DFT results

DD-r²SCANH gives rock-salt TlCl in Fm-3m (+2% biaxial strain in the (110) plane, other dimensions held) a computed bandgap energy of 3.8 eV. Measurements on unstrained TlCl (cubic, Pm-3m) find a band gap of 3.2 eV.
DFT (LDA) gives Cd3WN4 in I-42m, No. 121 a computed bandgap energy of 1.0 eV.
GW (G0W0@HSE06) predicts that CuNCO in P21/m, No. 11 has a computed bandgap energy of 5.2 eV.
DFT (r2SCAN) gives B2 RuAl in Pm-3m (+3% shear strain between [001] and [110]) a computed bandgap energy of 0.0 eV. Experimentally, unstrained RuAl (Pm-3m) has a band gap of 0 eV (metallic, no gap).
PBE0 predicts that HfSn2S3Se3 in R3 has a computed bandgap energy of 1.8 eV.
vdW-DF-C09 gives BaMg2Au2 in I4/mmm, No. 139 a computed bandgap energy of 0.0 eV.
HSEsol predicts that SrLaAgSe3 in C2/m, No. 12 has a computed bandgap energy of 1.7 eV.
PBEsol+DMFT gives Hf2CrMn in Fm-3m, No. 225 (uniaxially strained by -3% along [111]) a computed bandgap energy of 0.0 eV.
DFT (LDA) predicts that InAl3P4 in Amm2, No. 38 (biaxially strained by +1% in the (100) plane) has a computed bandgap energy of 1.2 eV.
hybrid DFT (HSE06) gives Ga2AlPAs2 in Imm2, No. 44 a computed bandgap energy of 2.1 eV.
mBEEF gives Eu2O2Se in P-3m1 a computed bandgap energy of 0.0 eV.
HSEsol gives SrIr2B2 in Fddd, No. 70 a computed bandgap energy of 0.0 eV.